DFT results

Crystal	Space group	Case	Functional	Remark	Result	experimental value
TiNiCuSi2	I-4m2	on the lattice of ZrNiCuSi2	LAK	-	density of states within about 0.2 eV of the Fermi level 0.367 states/eV per atom	-
Na2CuAs	Cmcm	uniaxially strained by +1% along [001]	HSE06	-	longest distance from As to its first shell of neighbours 2.338 Å; mean transverse strain -0.258 %	-
SrAgO2	P4/mmm	-	LDA	-	lowest optical phonon at the zone centre (negative if imaginary) 88.91 cm⁻¹	-
CrIr	P4/mmm	-	WC	-	density of states within about 0.4 eV of the Fermi level 1.084 states/eV per atom	-
LaAuSn	P63/mmc	-	r2SCAN+rVV10	-	formation energy -1.0 eV per atom	-
AlAs	-	-1% equibiaxial strain in (111)	MACE-MPA-0 (machine-learned potential)	-	volume 23 Å³ per atom	unstrained AlAs (F-43m): volume = 22.67 Å³/atom (diffraction)
CaNa2SiSTe3	Cm	-	PET-OMat-S (machine-learned potential)	-	bulk modulus 21 GPa	-
2H-CuAlO2	P63/mmc	at 12 GPa	PBEsol	without LO-TO splitting	highest zone-center phonon frequency 888 cm⁻¹	CuAlO2 (rhombohedral delafossite, R-3m) at ambient pressure: highest zone-centre phonon = 767.2 cm⁻¹ (Raman spectroscopy)
HfNi2Si2	I4/mmm	constrained to the TiNi2Si2 lattice	PBEsol	-	density of states within about 0.2 eV of the Fermi level 0.633 states/eV per atom	-
Mg3Sc2Ru	P4/mmm	-	LAK	-	computed band gap 0.0 eV	-
Li2TlSbO4	I-42m	constrained to the Li2TlAsO4 lattice	r2SCAN+D4	without LO-TO splitting	highest zone-center phonon frequency 722 cm⁻¹	-
TaNbNi2	P4/mmm	-	PET-OMat-S (machine-learned potential)	-	bulk modulus 182 GPa	-
NaMnSe2	I-4m2	-	r2SCAN	-	density 4.125 g/cm³; mean distance to the nearest neighbour 2.633 Å; lattice constant a 3.771 Å; lattice constant c 13.35 Å; mean distance from the Na site to its 8 nearest neighbours 3.211 Å	-
BaInCu2	R3m	-	r2SCAN	-	resistivity times mean free path, ρλ (in the basal plane) 14.72 10⁻¹⁶ Ω m²; resistivity times mean free path, ρλ (along c) 59.39 10⁻¹⁶ Ω m²	-
SnHfSi2O8	Cmmm	-	PBEsol	-	hole mass (harmonic mean over directions) 1.502 m_e; shear modulus (Hill average) 132.3 GPa; Young's modulus (Hill average) 337.3 GPa; Poisson's ratio (Hill average) 0.274; longitudinal speed of sound in a polycrystal 8.003 km/s	-
Li2PtH6	Fm-3m	under biaxial strain of +3.6% in the (001) plane, other dimensions fixed	TPSSh	-	computed band gap 3.9 eV	-
MgCdSe2	P-4m2	+0.75% equibiaxial strain in (100)	HISS	-	computed band gap 2.7 eV	-
Ti2AuC	R3m	-	PBEsol	-	elastic constant C13 106.8 GPa; elastic constant C33 312.7 GPa; elastic constant C44 56.87 GPa; Drude plasma energy (mean over directions) 3.246 eV; Drude plasma energy (in the basal plane) 3.523 eV; Drude plasma energy (along c) 2.606 eV	-
Mg4Ag3In	P4/mmm	-	PBEsol	-	lowest optical phonon at the zone centre (negative if imaginary) 48.89 cm⁻¹; resistivity from phonons at 300 K (in the basal plane) 7.255 μΩ cm; resistivity from phonons at 300 K (along c) 7.768 μΩ cm; electron-phonon coupling constant λ 0.328; electrons' mean free path at 300 K 16.34 nm	-
In5GaP4As2	P3m1	-	PBEsol	-	formation energy -0.2 eV per atom	-
Ca2PdPtN2	Pmmm	-	SevenNet-l3i5 (machine-learned potential)	-	volume 17 Å³ per atom	-
WZnAl2	I-4m2	-	HISS	-	volume 14 Å³ per atom	-
Cd2Al2S2Se3	P-3m1	-	r2SCAN+D3(BJ)	-	mean electron effective mass 0.32 electron masses	-
YCuIn3	I4mm	-	MS-PBEl	-	density of states within about 0.2 eV of the Fermi level 0.215 states/eV per atom	-
CaScCu2Pb2	P-3m1	-	PBEsol	-	volume 21 Å³ per atom	-
In4AlAsSb4	R3m	-	r2SCAN	doubtful	lattice thermal conductivity along the c axis at 300 K 8.838 W/(m K)	-
AgCu2Sn	P4mm	-	WC	-	computed band gap 0.0 eV	-
InAl3PAs3	Pmm2	at 8 gigapascals	r2SCAN+D3(BJ)-ATM	-	volume 21 Å³ per atom	-
cubic CsK2Sb	-	-3% equibiaxial strain in (001)	PBEsol	-	volume 38 Å³ per atom	-
FeO	P42/mmc	-	HSE06	not the ground state; doubtful: it relaxed to a cell whose proportions differ from the given one's by over 8%	largest spin moment on one atom 3.596 μB	FeO (Fm-3m): ordered moment = 4.03 μB (for Fe, for the composition Fe₀.₉₉O, at 8 K, by neutron diffraction, on a powder)
MoIr2	Cmcm	-	HISS	-	density of states within about 0.2 eV of the Fermi level 0.411 states/eV per atom	-
Ni7Ge	Fm-3m	+3.6% biaxial strain in the (001) plane	PBEsol	without LO-TO splitting	highest zone-center phonon frequency 301 cm⁻¹	-